Simulation summary

| Formula | Symmetry | experimental value | Functional | Volume per atom [Å3/atom] |
|---|---|---|---|---|
| Ba | Im-3m | volume = 63.44 Å³/atom (300 K, diffraction) | r²SCAN+D4 | 64.2 |
| tetragonal Nb5Ge3 | - | - | r²SCAN | 16.7 |
| W5B21 | P6_3/m | - | HSEsol | 8.3 |
| perovskite KNiF3 | - | - | PBE | 13.4 |
| chalcopyrite CuInSe2 | I-42d | volume = 24.30 Å³/atom (293 K, diffraction) | r²SCAN | 24.6 |
| ErCl3 | C2/m | - | revPBE+D3 | 28.9 |
| LiCa3OsO6 | R-3c | volume = 12.17 Å³/atom (290 K, diffraction) | r²SCAN0 | 11.9 |
| BaSm2ZnO5 | Pnma | volume = 14.59 Å³/atom (diffraction) | PBE | 14.9 |
| mullite-type Bi2Ga4O9 | - | volume = 12.65 Å³/atom (293 K, diffraction) | MS2 | 13.0 |
| Pd(IO3)2 | Pbca | volume = 14.76 Å³/atom (293 K, diffraction) | revTPSS | 15.2 |
| chalcopyrite CdGeP2 | - | volume = 22.15 Å³/atom (diffraction) | HSEsol | 21.9 |
| Th3Si2 | P4/mbm | volume = 25.50 Å³/atom (diffraction) | MACE-MPA-0 (a learned potential that was trained on PBE), at its own relaxed structure and not DFT's | 25.6 |
| Tl2Hg3Te4 | C2/c | volume = 31.42 Å³/atom (293 K, diffraction) | BEEF-vdW | 37.4 |
| half-Heusler HfPdSn | F-43m | volume = 20.83 Å³/atom (diffraction) | BLYP | 22.5 |
| Cs2Cd3Te4 | Ibam | volume = 37.08 Å³/atom (diffraction) | RPBE | 44.2 |
| CrB-type YSi | Cmcm | - | RPBE | 22.2 |